Calculated properties

Task: estimate the GGA-PBE result for a Bi_Sr center in PbSrTi2O6 [P4mm, no. 99] (1 in 4).
Answer: lattice constant a 3.918 Å, lattice constant c 8.524 Å, mean distance from the doped site to its 12 nearest neighbours 2.838 Å and change in volume per atom 3.625 %

Task: estimate the PBE0 result for zinc-blende CuBr.
Answer: calculated band gap 2.97 eV
Measurements on it find a band gap of 3.05 eV (zinc blende, 298 K).

Q: What does MACE-MPA-0 (machine-learned potential) give for a two-dimensional (2D) nanosheet of 1T-CrTe2 [P-3m1, no. 164] (1 layer) (remark: doubtful: it includes the strain energy of another functional's geometry)?
A: The formation energy is -0.20 eV/atom.

Task: estimate the GGA-PBEsol result for a (0001)-oriented rhombohedral Sb surface [R-3m, no. 166] (7.4 Å film).
Answer: surface energy 0.28 J/m2

Q: What does LDA give for a Va_Ga^{0} center in GaP [I-4m2, no. 119] (under +1.2% of biaxial strain in the (001) plane, 32-atom cell) (remark: doubtful: the moment doesn't fit the electron count, so bands are partly filled on this k-mesh)?
A: The net spin moment of the cell is 1.701 μB and the largest spin moment on one atom is 0.309 μB.

Task: estimate the WC result for the (11-20) surface of Zn2SeTe [P3m1] (6.1 Å film).
Answer: electron affinity 3.51 eV

Q: What does GGA-PBEsol give for GaAl2PAs2 [P3m1]?
A: The volume is 22.0 Å³/atom.

Task: estimate the r2SCAN+rVV10 result for a two-dimensional (2D) nanosheet of NiBr2 [R-3m, no. 166] (2 layers).
Answer: mean distance to the nearest neighbour 2.536 Å, height between the outermost atoms 8.976 Å and mean spacing of the layers 6.136 Å

Task: estimate the GGA-PBEsol result for Hf2TiSiO8 [I-4m2, no. 119].
Answer: highest zone-centre vibration of the computed cell 962.3 cm⁻¹ and energy of mixing from HfSiO4 and HfTiO4 in the I41/amd structure 9.638 meV/atom

Q: What does GGA-PBEsol give for Ca2Y2CAs2 [P-6m2, no. 187] (remark: without LO-TO splitting)?
A: The highest zone-center phonon is 414 cm-1.

Q: What does HSE06@PBE give for a (11-20)-oriented ordered Mg0.5Zn0.5O surface [P3m1, no. 156] (4.9 Å film)?
A: The calculated smallest direct gap is 3.943 eV.
Measurements on Mg0.5Zn0.5O (alloy, P63mc) find a band gap of 4.5 eV (film).

Q: What does RPBE give for a (010)-oriented TiSi2 surface [Immm, no. 71] (11.9 Å film)?
A: The work function is 4.24 eV.
As measured, TiSi2 (Fddd) has a work function of 3.95 eV.

Q: What does GGA-PBE give for a (111)-oriented CaF2-type CoSi2 surface (9.3 Å film)?
A: The mean distance to the nearest neighbour is 2.308 Å, the distance between the film's outermost nuclei is 7.666 Å and the shortest distance between two atoms is 2.292 Å.

Q: What does PBE+D3(BJ) give for Bi3SbSe2STe3 [Cm, no. 8]?
A: The density is 7.296 g/cm³, the mean distance to the nearest neighbour is 2.894 Å, the lattice constant a is 19.70 Å, the lattice constant b is 4.210 Å, the lattice constant c is 7.299 Å and the β of the conventional cell is 96.47 °.

Task: estimate the revPBE result for a (010)-oriented GaAl2Bi3 surface [Imm2, no. 44] (13.5 Å film) (remark: doubtful: it includes the strain energy of another functional's geometry).
Answer: surface energy 0.36 J/m2

Q: What does PBE+D3(BJ) give for Bi4InSbTe9 [Cm, no. 8]?
A: The lattice constant a is 20.22 Å, the lattice constant b is 4.351 Å, the lattice constant c is 14.11 Å, the density is 7.514 g/cm³, the mean distance to the nearest neighbour is 3.044 Å and the β of the conventional cell is 127.7 °.